First-principles data

Compound, Space group, System, lab value, Theory, Remark, Result
Co₂FeSi, Fm3̄m, -, "ordered moment 2.6 μB (L2_1 full Heusler, for Fe, 300 K, XMCD at L2)", DFT-PBEsol, -, DOS within ~0.4 eV of E_F 1.109 states/eV per atom; max. atomic spin moment m_s 2.733 Bohr magnetons
KVCl₆, F4̄3m, "neutral chlorine vacancy defect (Va_Cl), supercell of 32 atoms", -, PBEsol+DMFT, -, largest long-lived d-shell local moment in the paramagnetic state 1.116 Bohr magnetons; maximum instantaneous local moment of a d shell 1.847 Bohr magnetons
BaCu2S2, Pnma, -, volume 19.51 Å³/atom (diffraction), DFT-PBEsol, -, volume per atom 18 Å³/atom
Cu₂ZnSiSe₃Te, Cm, "neutral copper-on-tellurium antisite (Cu_Te), supercell of 32 atoms", -, DFT-r2SCAN, -, mean outward NN displacement Δr around the defect -0.133 Å; maximum host-atom displacement Δr_max 0.394 Å
Pt₂Cu, I4/mmm, "(0 0 1) slab, thickness t = 22.3 Å", -, DFT-r2SCAN, -, surface energy σ 2.0 J m⁻²
Cu₃AgCd₂Ge₂S₂Te₆, P1, -, -, DFT-HSE06, -, mean nearest-neighbour (NN) distance of silver for a coordination number of 4 2.698 Å
Cu₂SnP₂, P3̄m1, "(101̄1) slab, thickness t = 5.9 Å", -, DFT (LDA), -, DOS within ~0.2 eV of E_F 0.535 states/eV per atom
Zr4NiGa, I422, "(100) surface, 6.7 Å film", -, r²SCAN+rVV10, -, vacuum work function 3.2 eV
Au5Ag6Cu, Immm, "neutral Au vacancy (site 2 of 3), 36-atom cell", -, DFT-r2SCAN, -, mean outward NN displacement Δr around the defect -0.041 Å; maximum host-atom displacement Δr_max 0.066 Å
SrCuTiH₆, F4̄3m, "neutral titanium-on-strontium antisite (Ti_Sr), supercell of 36 atoms", -, DFT (LDA), -, DOS within ~0.4 eV of E_F 0.358 states/eV per atom; spin polarization around the Fermi energy 29.97 %; net μ_spin per cell 6.043 Bohr magnetons; max. atomic spin moment m_s 1.573 Bohr magnetons
Lu3NbO7, Cmcm, -, -, DFT-HSE06, -, volume per atom 13 Å³/atom
BaSr2Zr2PbO9, P3m1, -, -, mBEEF, -, hole conductivity effective mass (directional harmonic mean) 1.369 m0
SrCaAg, C2/m, "(0 0 1) slab, thickness t = 14.5 Å", -, DFT-r2SCAN, -, vacuum work function 2.7 eV
Cs₂ZrBr₅I, I4mm, "rubidium on the cesium site (Rb_Cs), sublattice concentration 1/8", -, SCAN+rVV10, doubtful: it includes the strain energy of another functional's geometry, substitution energy E_sub 0.3 eV
Al3As2Sb, Pm, "neutral As vacancy (site 4 of 4), 48-atom cell", -, DFT-PBEsol, doubtful, net μ_spin per cell 0.250 Bohr magnetons; max. atomic spin moment m_s 0.030 Bohr magnetons
Hf₃InN, Cmcm, "silicon on the indium site (Si_In), sublattice concentration 1/6", -, DFT-r2SCAN, -, cell parameter a 3.346 Å; lattice constant b 11.59 Å; c 8.949 Å; average bond length at the dopant site (11 nearest neighbors) 2.998 Å; volume change per atom -1.990 %
In₂Sn₇, P3̄1m, "(101̄0) slab, thickness t = 9.9 Å", -, DFT-PBEsol, "doubtful: the cells may differ in a second way, such as a distortion that only some of them made, so their differences needn't come from the stated change", vacuum work function 3.9 eV
MgLa3Al2, P4/mmm, "(110) surface, 5.3 Å film", -, WC, doubtful: it includes the strain energy of another functional's geometry, surface energy σ 1.0 J m⁻²
Ti2RhNiSb2, R3m, "(11-20) surface, 4.2 Å film", -, PBEsol+SOC, -, net spin moment 0.2 μB per atom
InAlS3, R3c, -, -, WC, doubtful: it includes the strain energy of another functional's geometry, ΔH_f -0.8 eV per atom
V₂Fe₅, I4/mmm, -, -, DFT-PBEsol, -, volume per atom 11 Å³/atom
NiSn₂, Pnma, "(0 1 0) slab, thickness t = 8.0 Å", -, PET-OMat-S (machine-learned potential), -, surface energy σ 0.8 J m⁻²
KTcO₃, P2₁/m, "(0 0 1) slab, thickness t = 19.6 Å", -, DFT-HSE06, -, calculated VBM–CBM gap 2.5 eV
ordered Mg₀.₂Zn₀.₈Se₀.₈Te₀.₂, Imm2, "(0 1 0) slab, thickness t = 8.2 Å", -, HSE12, -, electron affinity χ 3.3 eV